TaNiAl (Pnma) by r²SCAN -> shear modulus 92.9 GPa, Young's modulus 240 GPa
tetragonal CrTiGe (I4/mmm, #139) by r²SCAN -> shear modulus 75 GPa, Young's modulus 186 GPa
triclinic CoAgF$_6$ (P$\bar{1}$, #2) by r²SCAN+U -> volume 13.1 Å³ per atom
CdSO4 (Cmcm) by HSE -> computed least direct gap 5.64 eV
cubic Ag$_3$LaF$_{12}$ (Im$\bar{3}$, #204) by r²SCAN -> magnetic moment 0.00 μB per atom
defect chalcopyrite Ga$_2$MgSe$_4$ by HSE06+D3 -> computed least direct gap 3.06 eV, density 4.70 g/cm³, energy above competing phases 9 meV/atom; vs experiment: band gap 2.96 eV (defect chalcopyrite-like, tetragonal, powder, 300 K, UV-Vis-NIR diffuse reflectance)
tetragonal Ni$_2$Ca$_5$B$_4$N$_6$ (P$\bar{4}$m2, #115), no spin by GGA-PBE -> formation energy -0.96 eV per atom
tetragonal VMnBa$_2$O$_6$ (I4/mmm, #139) by r²SCAN+U -> largest atomic moment 3.31 μB, magnetisation 0.00 T, lead of parallel spins over the best other order -13 meV per magnetic atom
orthorhombic CrOCl (Pmmn, #59), compare: mixture by RPBE -> volume in RPBE 19.86 Å³ per atom, formation energy in RPBE -1.521 eV per atom, largest moment on an atom in RPBE 2.46 μB; vs experiment: formation enthalpy -566.47 kJ/mol (298 K)
SrIrIn4 (Pmma) by r²SCAN -> magnetic moment 0.00 μB per atom
triclinic Fe$_2$Na$_3$N$_4$ (P$\bar{1}$, #2) by r²SCAN -> density 3.24 g/cm³, energy above competing phases 25 meV/atom, cohesive energy 3.69 eV/atom
orthorhombic Pt$_3$Rb$_2$Se$_4$ (Fmmm, #69) by r²SCAN+rVV10 -> formation energy -0.76 eV per atom
cubic In$_2$Li (F$\bar{4}$3m, #216) by r²SCAN -> formation energy -0.22 eV per atom
orthorhombic V$_2$Li$_7$O$_2$Cl$_9$ (Immm, #71) by r²SCAN+U+rVV10 -> volume 16.5 Å³ per atom
tetragonal GaLiSi$_2$N$_4$ (I$\bar{4}$, #82) by r²SCAN -> bulk modulus 198 GPa
MoCrReB6 (P3m1), no spin by r²SCAN -> volume 8.7 Å³ per atom